{"compound": "CsCl-type CsI", "space_group": "Pm-3m", "method": "B3LYP", "calculated minimum vertical gap between the valence and conduction bands [eV]": 4.95, "lab value": "band gap = 6.2 eV"}
{"compound": "Zn2SiO4", "space_group": "R-3", "method": "HSE06+D3", "calculated minimum vertical gap between the valence and conduction bands [eV]": 4.88, "lab value": "band gap = 5.4 eV (willemite)"}
{"compound": "BiAgP2Se6", "space_group": "No. 148", "method": "HSEsol", "calculated minimum vertical gap between the valence and conduction bands [eV]": 2.21, "lab value": "smallest direct gap = 1.67 eV (20 K, micro-thermoreflectance)"}
{"compound": "Ta2Ba3Se9", "space_group": "No. 14", "method": "HSE06", "calculated minimum vertical gap between the valence and conduction bands [eV]": 1.91, "lab value": "band gap = 1.6 eV (monoclinic Ba3TM2Se9 type, powder, 298 K, UV-vis diffuse reflectance)"}
{"compound": "Pb4Ga4GeS12", "space_group": "P-421c", "system": "on the r2SCAN structure", "method": "G₀W₀@r2SCAN", "calculated minimum vertical gap between the valence and conduction bands [eV]": 3.59, "lab value": "band gap = 2.35 eV (optical spectrum)"}
{"compound": "kyawthuite (BiSbO4)", "method": "HSEsol", "calculated minimum vertical gap between the valence and conduction bands [eV]": 4.64}
{"compound": "cubic perovskite CaRbF3", "method": "HSE06+D3", "calculated minimum vertical gap between the valence and conduction bands [eV]": 8.90, "lab value": "band gap = 10.9 eV"}
{"compound": "chalcanthite (CuSO4·5H2O)", "method": "r2SCAN+rVV10", "calculated minimum vertical gap between the valence and conduction bands [eV]": 1.61}
{"compound": "wurtzite CdSe", "system": "on the r2SCAN+rVV10 structure", "method": "an optimally tuned hybrid with spin-orbit coupling", "calculated minimum vertical gap between the valence and conduction bands [eV]": 1.92, "lab value": "band gap = 1.7 eV (bulk)"}
{"compound": "RbTbSe2", "space_group": "R-3m", "system": "on the r2SCAN+rVV10 structure", "method": "G₀W₀@r2SCAN", "remark": "4f levels left out", "calculated minimum vertical gap between the valence and conduction bands [eV]": 4.28}
{"compound": "CuCsS6", "space_group": "No. 2", "system": "on the r2SCAN+rVV10 structure", "method": "r2SCANh", "calculated minimum vertical gap between the valence and conduction bands [eV]": 1.83, "lab value": "band gap = 2.2 eV"}
{"compound": "defect chalcopyrite Ga2CdS4", "system": "on the r2SCAN structure", "method": "G₀W₀@HSE06", "calculated minimum vertical gap between the valence and conduction bands [eV]": 3.93, "lab value": "smallest direct gap = 3.25 eV (thiogallate, 300 K, forbidden transition, optical)"}
{"compound": "CaGeO3 perovskite", "space_group": "No. 62", "method": "r2SCANh", "calculated minimum vertical gap between the valence and conduction bands [eV]": 3.89}
{"compound": "Mo2Bi2O9", "space_group": "No. 14", "method": "B3LYP", "calculated minimum vertical gap between the valence and conduction bands [eV]": 4.53, "lab value": "optical gap = 2.7 eV (direct transition assumed, diffuse reflectance Tauc plot)"}
{"compound": "InAgCs2Cl6 double perovskite", "space_group": "No. 225", "method": "r2SCANh", "calculated minimum vertical gap between the valence and conduction bands [eV]": 2.42}
{"compound": "Ag2KSbS4", "space_group": "No. 121", "system": "on the r2SCAN+rVV10 structure", "method": "CAM-B3LYP", "calculated minimum vertical gap between the valence and conduction bands [eV]": 4.85}